Crystal & Symmetry & Case & Method & Remark & Result & experimental value \\
\hline
AlCuPt & #156 & lattice fixed to that of CoCuAl & r2SCAN & - & density of states within about 0.2 eV of the Fermi level 0.422 states/eV per atom & - \\
WZr$_2$SnSe$_8$ & #156 & lattice fixed to that of SnZr$_2$WS$_8$ & LDA & - & density of states within about 0.4 eV of the Fermi level 0.279 states/eV per atom & - \\
2H-tin disulfide & - & - & r²SCAN+rVV10 & without LO-TO splitting & top optical phonon 351 cm⁻¹ & highest zone-centre phonon = 339 cm⁻¹ (single crystal, room-temperature far-infrared reflectivity) \\
AlYS$_3$ & #194 & at a pressure of 2.5 GPa & LDA & - & enthalpy relative to the Pm-3m structure -349.6 meV/atom & - \\
NaInO & #123 & -0.5% equibiaxial strain in (001) & PBE & - & volume 17.6 Å³ per atom & - \\
MoSeTe & P3m1 & +1.5% shear strain between [11-20] and [0001] & LDA & - & energy relative to the unstrained cell 0.296 meV/atom; shear stress 0.281 GPa & - \\
GaAlP$_2$ & #156 & - & PBE & - & mean electron mass 0.35 electron masses & - \\
inverse spinel nickel gallate & #74 & - & PBE+U & - & net moment 0.00 μB per atom & - \\
Mn$_3$Eu$_2$O$_5$ & #71 & - & PBE+U & - & volume 14.0 Å³ per atom & - \\
ruthenium (Ru) & - & +3% equibiaxial strain in (10-10) & EAM (force field) & - & lowest optical phonon at the zone centre (negative if imaginary) 186.1 cm⁻¹ & - \\
TiCo & Pm-3m & at 8 GPa & PBEsol & - & mean Fermi velocity 3.364 10⁵ m/s & - \\
InNaI$_2$O$_6$ & #7 & +1.5% (001) biaxial strain, out-of-plane dimension fixed & HSE06@PBE & - & calculated smallest direct gap 1.804 eV & - \\
Sn$_2$GeMgO$_4$ & - & freestanding sheet, uniaxial ε = +1.6% along the shortest lattice translation & PBE & - & mean electron mass 1.69 electron masses & - \\
Zn2SSe & P3m1 & +3% biaxial strain in the (11-20) plane & Stillinger-Weber (force field) & - & energy relative to the unstrained cell 14.67 meV/atom; mean in-plane stress, positive in tension 3.588 GPa & - \\
GaInPAs & #156 & - & PBE0 & - & calculated band gap 1.22 eV & - \\
wurtzite indium phosphide & #186 & uniaxial strain ∥ [0001]: +3.6% & GW (G0W0@LDA) & - & calculated band gap 0.96 eV & InP (P63mc): band gap = 1.42 eV (nanostructure, 300 K, photoluminescence) \\
SnSSe & - & sheet, +2.25% uniaxial strain in its plane, at right angles to a shortest lattice vector, other dimensions held & rev-vdW-DF2 & - & ionization potential 6.35 eV & - \\
Mg2Hg3SeTe4 & Imm2 & - & PBEsol & - & volume 32.9 Å³ per atom & - \\
Zn$_3$MgS$_3$Te & #156 & uniaxial strain ∥ [11-20]: +3% & PBE+D3(BJ) & - & calculated smallest direct gap 0.293 eV & - \\
TiZrBa$_2$O$_6$ & #38 & - & LDA & - & mean electron mass 0.71 electron masses & - \\
Mg$_2$Pb$_2$Li$_2$O$_5$ & #164 & - & PBE & - & lowest optical phonon at the zone centre (negative if imaginary) 35.89 cm⁻¹ & - \\
bismuth monoselenide (BiSe) & #14 & - & r²SCAN+D3(BJ) & doubtful: it includes the strain energy of another functional's geometry & energy relative to the P-3m1 structure 148.5 meV/atom & - \\
CsCl-type AlIr & - & - & r2SCAN & - & volume 13.4 Å³ per atom & - \\
AlIn2GaAs2P2 & Pmm2 & - & PBEsol+D3(BJ) & - & calculated band gap 0.67 eV & - \\